Calculated properties

* orthorhombic YCuS2(001)/SnSe(100) (Pnma) junction: r²SCAN+rVV10 with HSE06 band edges band offset VBM(film) − VBM(substrate) -1.30 eV, band offset CBM(film) − CBM(substrate) 0.369 eV
* Ag(100)/ML SnSe junction: r²SCAN+rVV10 unrelaxed separation energy per unit area 0.891 J/m2, interlayer distance 2.64 angstrom, WF of the contact 4.28 eV, change in E_vac after adding the 2D layer -0.266 eV
* wolframite InTaO4: r2SCAN meta-GGA volume per atom 12 Å3/atom; vs experiment: volume = 11.98 Å³/atom (diffraction)
* YGe contact to Si(110): r2SCAN meta-GGA interface energy -0.148 J/m2
* NaCl-type KH(100)/cubic Si(100) junction, lattice match 3: r²SCAN+rVV10 with HSE06 band edges band offset VBM(film) − VBM(substrate) -0.925 eV, band offset CBM(film) − CBM(substrate) 2.47 eV
* orthorhombic Sr2SnS4(010) on a cubic GaAs(110) substrate: r²SCAN+rVV10 interface separation energy 0.705 J/m2, smallest cross-interface atomic separation 2.45 angstrom, interfacial dipole -1.48 eV
* orthorhombic Fe3C(110) on a trigonal CaMg2As2(10-11) substrate: r²SCAN+rVV10 (remark: this method failed a lab check: work of separation) interface separation energy 1.50 J/m2
* Mo(110) on Al-ended Ti3AlC2(0001) (312 MAX structure): r²SCAN+rVV10 work of interfacial separation per unit area 4.16 J/m2, interfacial work of adhesion (bounded above by 2γ of the metal) 4.16 J/m2, angle of contact 76.4 °, interfacial distance 2.19 angstrom
* hexagonal Zr5Ge3(10-10)/chalcopyrite CaGeN2(001): r²SCAN+rVV10 with HSE06 band edges (remark: this method failed a lab check: a barrier's change between two metals on one substrate) n-SBH 1.97 eV, p-SBH 2.04 eV
* Y3NbO7 (C2221, #20): HSE06 hybrid DFT theoretical energy band gap 4.4 eV
* Al(100)/ML ZrS3 junction: r²SCAN+rVV10 unrelaxed separation energy per unit area 0.334 J/m2, interlayer distance 3.37 angstrom, WF of the contact 4.35 eV, change in E_vac after adding the 2D layer 0.421 eV
* interface between In3Ga and ZrO2: r2SCAN meta-GGA (remark: a learned potential made the glass) metal work function after separation from the dielectric 3.93 eV, unrelaxed interfacial separation energy per unit area 0.450 J/m2
* cubic CaO(100) on an orthorhombic CaBr2(100) substrate: r²SCAN+rVV10 interface separation energy 0.168 J/m2, smallest cross-interface atomic separation 3.24 angstrom, interfacial dipole 0.000240 eV
* Fm-3m Pt(100) on Fdd2 TiP2S6(100), fit 2: r²SCAN+rVV10 (remark: this method failed a lab check: work of separation) interface separation energy 1.96 J/m2
* junction between BiAlxY1−xO3 (x = 0.25) and KTaO3 on LaScO3(001): a dielectric-dependent hybrid + spin-orbit coupling band offset VBM(first layer) − VBM(second layer) 0.807 eV, theoretical band gap of the first layer 3.56 eV, theoretical band gap of the second layer 3.65 eV
* cubic CaO(100) on a tetragonal CdSiAs2(110) substrate: r²SCAN+rVV10 interface separation energy 0.431 J/m2, smallest cross-interface atomic separation 1.94 angstrom, interfacial dipole -1.43 eV
* Fm-3m BaF2(111) on P-421m BaSe3(101), fit 2: r²SCAN+rVV10 with HSE06 band edges band offset VBM(film) − VBM(substrate) -4.25 eV, band offset CBM(film) − CBM(substrate) 2.73 eV
* cubic HfRu(110) on a zircon-type YVO4(100) substrate: r²SCAN+rVV10 (remark: this method failed a lab check: work of separation) interface separation energy 1.70 J/m2
* tetragonal Mo3B2(100) on a cubic ErSb(100) substrate: r²SCAN+rVV10 interface separation energy 2.73 J/m2, smallest cross-interface atomic separation 2.43 angstrom, Φ(film) − Φ(substrate) 0.422 eV
* Fm-3m K2PdCl6(110) on Pm-3m BaSnO3(110): r²SCAN+rVV10 with HSE06 band edges band offset VBM(film) − VBM(substrate) -0.403 eV, band offset CBM(film) − CBM(substrate) -0.850 eV
* B1 LiF(100) on a rhombohedral KYS2(10-14) substrate: r²SCAN+rVV10 interface separation energy 0.442 J/m2, smallest cross-interface atomic separation 2.40 angstrom, interfacial dipole -0.755 eV
* orthorhombic PtGe(001) on a face-centered cubic Au(100) substrate, lattice match 3: r²SCAN+rVV10 interface separation energy 2.07 J/m2, smallest cross-interface atomic separation 2.46 angstrom, Φ(film) − Φ(substrate) -0.395 eV
* rhombohedral RbTbSe2(0001) on a cubic SrO(100) substrate: r²SCAN+rVV10 interface separation energy 0.215 J/m2, smallest cross-interface atomic separation 2.91 angstrom, interfacial dipole -0.368 eV
* orthorhombic KAuO2(011)/cubic Si(110) junction: r²SCAN+rVV10 with HSE06 band edges band offset VBM(film) − VBM(substrate) -1.60 eV, band offset CBM(film) − CBM(substrate) 0.183 eV